Simulation summary

C3Si5 (space group #6), +1% uniaxial strain along [100] / GFN1-xTB (tight binding) / volume per atom: 13.8 Å³ per atom
Sn3CGe2 (space group I-4m2) / GGA-PBEsol / volume per atom: 23.8 Å³ per atom
lacunar spinel AlMo4S8 (space group #216), at 1.5 GPa / AM05 / volume per atom: 17.2 Å³ per atom [measured: AlMo4S8 (F-43m) at ambient pressure: volume = 17.65 Å³/atom (diffraction)]
CuO (space group #129) / optB88-vdW / volume per atom: 12.1 Å³ per atom [measured: CuO (C2/c): volume = 10.13 Å³/atom (diffraction)]
CaNiOS (space group Pmmm) / MACE-MPA-0 (machine-learned potential) (remark: doubtful: it relaxed to a cell whose proportions differ from the given one's by over 8%) / volume per atom: 17.0 Å³ per atom
Ge2SSe (space group R-3m) / r²SCAN / volume per atom: 20.9 Å³ per atom
Ba2CoWO6 (space group Fm-3m) / GGA-PBEsol / volume per atom: 13.0 Å³ per atom [measured: volume = 13.30 Å³/atom (diffraction)]
Ni6SbSe2 (space group #107) / WC / volume per atom: 14.0 Å³ per atom
YAlN2 (space group R-3m) / rev-vdW-DF2 / volume per atom: 11.6 Å³ per atom
LaYAl2O6 (space group I-42m), +1.6% uniaxial strain along [100] / SevenNet-0 (machine-learned potential) / volume per atom: 10.8 Å³ per atom
NiPtSi2 (space group #31), +0.8% biaxial strain in the (100) plane / MACE-MPA-0 (machine-learned potential) / volume per atom: 13.9 Å³ per atom
ordered W0.5Mo0.5O3 (space group #103), +1% biaxial strain in the (001) plane / GGA-PBE / volume per atom: 14.0 Å³ per atom